Computed values

GGA-PBEsol gives Ra2Sr4NiPdO10 in C2/m a V/N of 14.9 A^3/atom.

EAM (force field) predicts that AgAu5Cu10 in Immm has a V/N of 13.9 A^3/atom.

r²SCAN predicts that Cu2GeO3 in Cc has a V/N of 12.4 A^3/atom.

GGA-PBEsol predicts that Zr8PdPt7Sn2Ge2Si4 in Cm has a V/N of 19.4 A^3/atom.

GGA-PBEsol predicts that ordered BaMg0.75Cd0.25 in Im-3m has a V/N of 38.2 A^3/atom.

HSE06 predicts that ordered BaTe0.25Se0.75 in Im-3m has a V/N of 32.9 A^3/atom.

HSE06 gives RuCd6 in Fm-3m a V/N of 20.8 A^3/atom.

LDA predicts that RhIr2Te6 in C2/m has a V/N of 23.6 A^3/atom.

r²SCAN predicts that Y2Ni2Si in C2/m has a V/N of 17.8 A^3/atom.

PET-MAD-S 1.6 (machine-learned potential) predicts that CaCuO2 in Cmcm has a V/N of 12.5 A^3/atom.

SG4 predicts that Rb2KP in Cmcm has a V/N of 37.7 A^3/atom.

PET-OMat-S (machine-learned potential) predicts that Co4InS8 in F-43m has a V/N of 18.1 A^3/atom.

GGA-PBEsol gives SrMgPt2Sn in I-4m2 a V/N of 21.8 A^3/atom.

r²SCAN gives InGaAl8N10 in P4/m a V/N of 8.8 A^3/atom.

Experimentally, AgHgSI (Pmma) has a volume of 29.06 Å³/atom (diffraction). r²SCAN gives AgHgSI in Pmma a V/N of 29.9 A^3/atom.

HSE06 gives CsLiHgSe2 in I-4m2 a V/N of 29.1 A^3/atom.

HSE06 predicts that ullmannite-type IrBiSe has a V/N of 20.9 A^3/atom.

r²SCAN gives La4PAs3 in Cmmm a V/N of 29.3 A^3/atom.

PET-OMAD-S+D3(BJ) (machine-learned potential) predicts that Rb4K4Ag4AsP3 in Cm has a V/N of 27.0 A^3/atom.

When Al2O3 (R-3c) is measured, the volume is 8.47 Å³/atom (diffraction). HSE06 gives Al2O3 in C2/c a V/N of 11.6 A^3/atom.

Measurements on NbNi3 (Pmmn) find a volume of 12.32 Å³/atom (diffraction). r²SCAN predicts that NbNi3 in Fmmm has a V/N of 12.1 A^3/atom.

HSE06 predicts that CuCdAlTe3 in Cm has a V/N of 30.0 A^3/atom.

GGA-PBEsol gives Ta12FeOsRu2 in Cm a V/N of 16.3 A^3/atom.

r²SCAN predicts that ZnCd4S2Te3 in Cm has a V/N of 29.8 A^3/atom.